compound & symmetry & case & functional & remark & result & expt. \\
\hline
ordered Zr0.5Ti0.5F3 & No. 225 & - & r²SCAN+U & - & mean atomic volume 18 Å³/atom & volume 17.29 Å³/atom (diffraction) \\
F5Na2Ni & No. 15 & - & r²SCAN+U & - & crystal density 3.41 g/cm3; formation energy with respect to competing phases -3 meV per atom & - \\
Br3KMn & No. 140 & - & r²SCAN+U+rVV10 & - & net magnetic moment μ 0.0 μ_B/atom & - \\
NiSO4·4H2O & No. 1 & - & r²SCAN+rVV10 & the magnetic order is undecided & maximum local magnetic moment 1.70 μ_B; magnetic polarization J 0.17 T; E(lowest non-FM order) − E(FM) 0.0 meV per magnetic atom & - \\
Cs2Se2 & Immm & - & r²SCAN+rVV10 & - & mean atomic volume 47 Å³/atom & - \\
Mg2Mn3NiO8 & No. 2 & - & DFT-r2SCAN & - & enthalpy of formation -2.2 eV per atom & - \\
MgFe3B8O16 & P-4 & - & r²SCAN+U & - & enthalpy of formation -2.4 eV per atom & - \\
AsMnNi & No. 129 & - & DFT-PBE & - & net magnetic moment μ 0.0 μ_B/atom & - \\
As2BrCl6K & No. 63 & - & r²SCAN+rVV10 & - & crystal density 2.50 g/cm3; formation energy with respect to competing phases 53 meV per atom; cohesive energy E_c 2.72 eV per atom & - \\
AlB5CuTi2 & No. 63 & - & DFT-r2SCAN & - & mean atomic volume 9 Å³/atom & - \\
Br5K2Mo & No. 123 & - & r²SCAN+rVV10 & - & maximum local magnetic moment 2.08 μ_B; magnetic polarization J 0.00 T; E(lowest non-FM order) − E(FM) -61 meV per magnetic atom & - \\
tetragonal Pt2Si & - & compare: elements & DFT (LDA) & - & V_0 (LDA) 15.01 Å³/atom; E_form calculated within the LDA -0.756 eV per atom & volume 15.49 Å³/atom (diffraction), formation enthalpy -190 kJ/mol, or -0.64 eV/atom (298.15 K, calorimetry) \\
SrNH & Pnma & - & DFT-HSE06 & - & computed electronic band gap 3.0 eV & - \\
As2GeMn3Ni3 & No. 156 & - & DFT-r2SCAN & - & crystal density 7.13 g/cm3; formation energy with respect to competing phases 18 meV per atom; cohesive energy E_c 4.06 eV per atom; total DOS at the Fermi energy 0.35 per eV per atom & - \\
Be2CN3Rb & No. 63 & - & r²SCAN+rVV10 & - & net magnetic moment μ 0.0 μ_B/atom & - \\
BC2LuMg & No. 129 & - & DFT-r2SCAN & - & net magnetic moment μ 0.0 μ_B/atom & - \\
FeGaMnO4 & No. 74 & - & r²SCAN+U & - & computed minimum direct band gap 1.50 eV & - \\
Li3YBr6 & C2/c & - & DFT-HSE06 & - & computed electronic band gap 5.3 eV & - \\
Tm2TaOs3 & P63/mmc & no spin & DFT-PBE & - & K_0 189 GPa & - \\
LaSe2Tl & No. 194 & - & HSEsol & - & enthalpy of formation -1.6 eV per atom & - \\
B2CuLiSe4 & No. 82 & - & r²SCANh & - & net magnetic moment μ 0.0 μ_B/atom & - \\
Ce2Ir2Li2Mg & No. 65 & - & DFT-r2SCAN & - & net magnetic moment μ 0.1 μ_B/atom & - \\
NaAgI2 & P4/mmm & - & DFT-r2SCAN & - & enthalpy of formation -0.9 eV per atom & - \\
CsFeLiS2 & No. 12 & - & DFT-r2SCAN & - & net magnetic moment μ 0.0 μ_B/atom & - \\